Ti4AgAu3Zn8 in I4/mmm was studied in MACE-MPA-0 (machine-learned potential), where its elastic Debye temperature θ_D equals 293.0 K.
FeCoNi3(001) in Cmcm (6.9 Å thick layer) was studied in PBEsol, where its DOS within ~0.2 eV of E_F equals 1.028 states/eV per atom, its spin polarization near the Fermi level equals -65.72 % and its largest local magnetic moment (spin contribution) equals 2.974 Bohr magnetons.
Within r2SCAN, Sr2Au3Al in Pmm2 is found to have a cell volume per atom of 25.5 Å³ per atom.
Within PET-OMat-S (machine-learned potential), In_{Sn} in SrSnGe in P3m1 (1/9 substitution) is found to have a substitution energy of 0.19 eV.
A (0001) surface slab of Pt2Cu (t ≈ 13 Å, outermost Pt atoms replaced with Pd) was studied in MS0 (remark: doubtful), where its DOS within ~0.2 eV of E_F equals 0.920 states/eV per atom.
Within r2SCAN, O_{i}× in perovskite potassium tantalum oxide (40-atom supercell) is found to have a max. displacement of host atoms of 0.709 Å.
Mn_{Pt} in PtGe2 (platinum digermanide) in Pnnm (1/8 substitution) was studied in WC, where its DOS within ~0.4 eV of E_F equals 0.393 states/eV per atom, its spin polarization near the Fermi level equals -1.82 %, its total spin magnetic moment of the cell equals 2.442 Bohr magnetons and its largest local magnetic moment (spin contribution) equals 2.491 Bohr magnetons.
Within LDA, ordered InAs0.5Sb0.5(110) in I-42d (6.7 Å thick layer) is found to have a calculated bandgap of 0.27 eV. In the lab, InAs0.5Sb0.5 (alloy, zinc blende, F-43m) shows a band gap of 0.11 eV (film, 5 K, magneto-infrared transmission).
V_{Cd}× (site 2 of 4) in ordered Cd0.625Hg0.375Te in P-4 (supercell size: 32 atoms, reference: pure elements) was studied in LDA (remark: doubtful: it includes the strain energy of another functional's geometry), where its formation enthalpy equals 2.50 eV.
Within rev-vdW-DF2, V_{W}× (site 1 of 2) in TaNbW2S8 in P3m1 (36-atom supercell) is found to have a DOS within ~0.4 eV of E_F of 0.416 states/eV per atom.
Within LDA, Hf_{i}× in HfIrGa5 in P4/mmm (28-atom supercell) is found to have a DOS within ~0.4 eV of E_F of 0.364 states/eV per atom.
V_{La}× in LaPd5Al2 in I4/mmm (32-atom supercell) was studied in HSE06, where its DOS within ~0.4 eV of E_F equals 0.283 states/eV per atom.
As_{N} in pyrite-type GeN2 in Pa-3 (1/16 substitution) was studied in mBEEF (remark: doubtful: it includes the strain energy of another functional's geometry), where its substitution energy equals 3.93 eV.
Mo_{Nb} in NbOI3 (niobium oxide triiodide) in C2 (1/6 substitution) was studied in r2SCAN, where its total spin magnetic moment of the cell equals 1 Bohr magnetons.
The (010) surface of Cd2HgSSe2 in Cmc21 (11.0 Å film) was studied in sX-LDA, where its CBM depth below vacuum equals 4.81 eV.
Cr2AlC (chromium aluminum carbide) in R-3m was studied in HSE12s, where its calculated bandgap equals 0.00 eV. When Cr2AlC (P63/mmc) is measured, the band gap is 0 eV (a metal, no gap).
A (010) surface slab of Ca3PdCu (≈8-Å-thick layer with the outermost Ca substituted by Sr, indices in the ordered crystal's lattice basis) was studied in HSE03 (remark: doubtful: this k-mesh is coarse for a metal), where its work function equals 2.77 eV.
Within SOGGA, Se_{P} in Cd2GeSiP4 in I-4 (1/20 substitution) (remark: doubtful: it includes the strain energy of another functional's geometry) is found to have a substitution energy of 0.42 eV.
Fe_{Sn} in BaAg2SnSe3Te in P1 (1/4 substitution) was studied in r2SCAN, where its cell length a equals 6.707 Å, its unit-cell edge length b equals 6.653 Å, its lattice constant c equals 6.830 Å, its average distance from the dopant site to its 4 nearest neighbors equals 2.460 Å and its relative change in volume per atom equals -3.063 %.
WMo2Cr in P4/mmm was studied in HSE06, where its DOS within ~0.4 eV of E_F equals 0.420 states/eV per atom.
Within optPBE-vdW, La2Pd2SiAs in P-6m2 is found to have a DOS within ~0.2 eV of E_F of 0.530 states/eV per atom.
The (100) surface of BaMgGaSn2 in I-4m2 (4.7 Å film) was studied in PBEsol, where its work function equals 3.29 eV.
Within MACE-MPA-0 (machine-learned potential), SnHgS2(010) in P-1 (10.4 Å thick layer) is found to have a surface energy of 0.24 J/m^2.
Within r2SCAN, La2AgCu(110) in Pmc21 (7.3 Å thick layer) is found to have a DOS within ~0.2 eV of E_F of 1.041 states/eV per atom.
V_{Au}× (next to 8 Au and 4 Pd) in PdAu6Cu in P4/mmm (32-atom supercell) was studied in r2SCAN, where its DOS within ~0.4 eV of E_F equals 0.306 states/eV per atom.
YCuSi(11-20) in P63/mmc (8.2 Å thick layer) was studied in r2SCAN, where its avg. NN distance r_NN equals 2.514 Å, its slab thickness between the outermost nuclei equals 6.126 Å and its shortest nearest-neighbor distance equals 2.321 Å.
Cu8P in I4/mmm was studied in SevenNet-0 (machine-learned potential), where its modulus of rigidity (Hill average) equals 30.95 GPa, its aggregate Young's modulus Y (VRH) equals 86.26 GPa, its single-crystal elastic constant C11 equals 190.4 GPa, its single-crystal elastic constant C12 equals 100.3 GPa, its single-crystal elastic constant C13 equals 119.7 GPa and its single-crystal elastic constant C33 equals 157.3 GPa.
I_{Se} (next to 3 Hf) in Hf3TiSe6Te2 in P2/m (1/24 substitution) was studied in rev-vdW-DF2 (remark: doubtful: it includes the strain energy of another functional's geometry), where its substitution energy equals 0.19 eV.
Within PET-OMat-S (machine-learned potential), Sr2GeAsSb in P-1 is found to have a B_0 of 28 GPa.
L12 TiRh3 was studied in r2SCAN-L, where its DOS within ~0.4 eV of E_F equals 0.883 states/eV per atom.
Within PBEsol, the (10-11) surface of Ta6V7 in R-3m (4.3 Å film) is found to have a work function of 4.19 eV.
Within PBEsol, Ag4In5 in C2/m is found to have a cell length a of 10.61 Å, a unit-cell edge length b of 3.278 Å, a lattice constant c of 11.70 Å, a calculated density of 8.665 g/cm^3, an avg. NN distance r_NN of 2.833 Å and a conventional-cell β of 108.7 degrees.